Computed values

We ran rev-vdW-DF2 on Pb3S2I2 (C2/m) and found that its volume per atom is 34.5 Å^3/atom.

We ran GGA-PBE on Cs3Ac2Cl9 (P321, #150) and found that its theoretical VBM–CBM gap is 4.97 eV.

When Y2In (P6_3/mmc, #194) is calculated with r²SCAN, the shear modulus is 30 GPa and the modulus of elasticity is 76 GPa.

When Ra2AcSbO6 (P-3m1, #164) is calculated with r2SCANh, the theoretical minimum vertical gap between the valence and conduction bands is 3.36 eV, the density is 7.01 g/cm3 and the energy above the lowest-energy combination of other phases is 223 meV per atom.

When Mn2CrF6 (P21) is calculated with r2SCAN+rVV10, the density is 3.98 g/cm3, the energy above the lowest-energy combination of other phases is 32 meV per atom and the atomization energy per atom is 4.61 eV atom⁻¹.

We ran GGA-PBE on ZrOS (P213) and found that its total magnetic moment per atom is 0.00 μB per atom.

When LiBe4Zn (F-43m, #216) is calculated with r²SCAN, the bulk modulus B_0 is 95 GPa.

We ran r2SCAN+U+rVV10 on CsNiICl2 (P4/mmm, #123) and found that its density is 4.66 g/cm3.

When zircon scandium vanadate is calculated with DD-r2SCANH, the theoretical VBM–CBM gap is 4.90 eV. When it is measured, the optical gap is 3.49 eV (77 K, lowest band of the luminescence excitation spectrum).

We ran r²SCAN on Be6Nb2VN9 (P1, #1) and found that its volume per atom is 9.3 Å^3/atom.

We ran GGA-PBE on MnNi8Sb (I41/a) and found that its largest atom-resolved magnetic moment is 3.19 μB, its volume magnetization μ_0M is 0.00 T, its magnitude of the spin polarization at the Fermi level is 0.0 % and its energy advantage of parallel spin alignment over the best alternative arrangement is -47.5 meV per magnetic atom.

When Tl2CdSnTe4 (I-42m, #121) is calculated with HSE, the theoretical VBM–CBM gap is 1.00 eV.

When Ni2Co3O8 (R-3m, #166) is calculated with r2SCAN+U, the largest atom-resolved magnetic moment is 1.67 μB, the volume magnetization μ_0M is 0.09 T and the energy advantage of parallel spin alignment over the best alternative arrangement is -57.5 meV per magnetic atom.

We ran r2SCAN+rVV10 on Na2Be(CO3)2 (C2/c, #15) and found that its density is 2.45 g/cm3 and its atomization energy per atom is 5.51 eV atom⁻¹.

When Na4Ir5Pd3B8 (P2, #3) is calculated with r²SCAN, the total magnetic moment per atom is 0.00 μB per atom.

When RbAuCl3 (I4/mmm, #139) is calculated with HSE, the theoretical VBM–CBM gap is 0.70 eV.

We ran r2SCAN+U on Rb2MnBr5 (P4/mmm, #123) and found that its volume per atom is 36.2 Å^3/atom.

When NaV2F6 (P4_2nm, #102) is calculated with r2SCAN+U, the energy advantage of parallel spin alignment over the best alternative arrangement is 11 meV per magnetic atom.

When BeAuF4 (I4/mcm, #140) is calculated with r2SCAN+rVV10, the density is 5.67 g/cm3, the energy above the lowest-energy combination of other phases is 188 meV per atom and the atomization energy per atom is 3.97 eV atom⁻¹.

We ran r²SCAN on Cs4ThO4 (I4/mmm) and found that its volume per atom is 22.6 Å^3/atom.

We ran GGA-PBEsol on Ta6Ni16Si7 G phase and found that its mean linear thermal expansion coefficient at 300 K (full QHA, PBEsol) is 8.8 10⁻⁶/K and its PBEsol percentage of the other modes' thermal expansion cancelled at 300 K by phonons that stiffen on expansion is 0.0 %.

We ran GGA-PBE on LiGdSn2 (Cmcm, #63) and found that its largest atom-resolved magnetic moment is 6.96 μB, its volume magnetization μ_0M is 0.00 T, its magnitude of the spin polarization at the Fermi level is 0.0 % and its energy advantage of parallel spin alignment over the best alternative arrangement is -9 meV per magnetic atom.

When CsFeF3 (C2/c, #15) is calculated with r2SCAN+U (remark: the magnetic order is undecided), the total magnetic moment per atom is 0.80 μB per atom. In the lab, CsFeF3 (6H, P63/mmc) shows a saturation moment per atom of 0.28 μB.

We ran r²SCAN on Ba2Nb3O9 (P4/mmm, #123) and found that its volume per atom is 14.1 Å^3/atom.

We ran r2SCAN+U on RbCrClF2 (Cmcm, #63) and found that its volume per atom is 22.1 Å^3/atom.

We ran r²SCAN on Na2CoO3 (Fddd, #70) and found that its formation energy is -1.46 eV atom⁻¹.

We ran GGA-PBE on Ba2Pt (R-3m, #166) and found that its total magnetic moment per atom is 0.00 μB per atom.

When sodium orthosilicate (Na4SiO4) (Fddd, #70) is calculated with r²SCAN, the volume per atom is 13.0 Å^3/atom. Experimentally, Na4SiO4 (P-1) has a volume of 12.71 Å³/atom (diffraction).

We ran an optimally tuned hybrid with spin-orbit coupling on GaAlN2 (Pna21) and found that its theoretical VBM–CBM gap is 5.01 eV.

When KBrO4 (I41/a) is calculated with r²SCAN, the formation energy is -0.41 eV atom⁻¹. When KBrO4 (Pnma) is measured, the formation enthalpy is -287.9 kJ/mol (298 K).

When SrB3PO8 (P2_12_12_1, #19) is calculated with r²SCAN, the total magnetic moment per atom is 0.00 μB per atom.

When GeS4 (I-4, #82) (non-spin-polarized) is calculated with GGA-PBE, the volume per atom is 31.3 Å^3/atom.